Simulation summary

ordered Mg0.5Zn0.5GeO2 in P3m1 by SCAN (remark: doubtful: it includes the strain energy of another functional's geometry) -> formation energy per atom -1.46 eV atom⁻¹
HfRuTiN3 in Imm2 by PBE (remark: doubtful: it includes the strain energy of another functional's geometry) -> formation energy per atom -1.09 eV atom⁻¹
ordered Hf0.5Zr0.5TaS4 in P2/m by PBE (remark: doubtful: it includes the strain energy of another functional's geometry) -> formation energy per atom -1.32 eV atom⁻¹
α-quartz SiO2 in P3221 by PBE -> formation energy per atom -2.77 eV atom⁻¹ [expt.: formation enthalpy -910.6 kJ/mol (298.15 K, CODATA key value)]
IrNi3Cu2Al4 in P3m1 by AM05 -> formation energy per atom -0.36 eV atom⁻¹
GaAl2As2Bi in P3m1 by PBEsol+D3(BJ) (remark: doubtful: it includes the strain energy of another functional's geometry) -> formation energy per atom -0.09 eV atom⁻¹
Sr3Mn2O8 in R-3m by r2SCAN -> formation energy per atom -2.56 eV atom⁻¹
Ca2OsO4 in Cmce by rSCAN (remark: doubtful: it includes the strain energy of another functional's geometry) -> formation energy per atom -2.31 eV atom⁻¹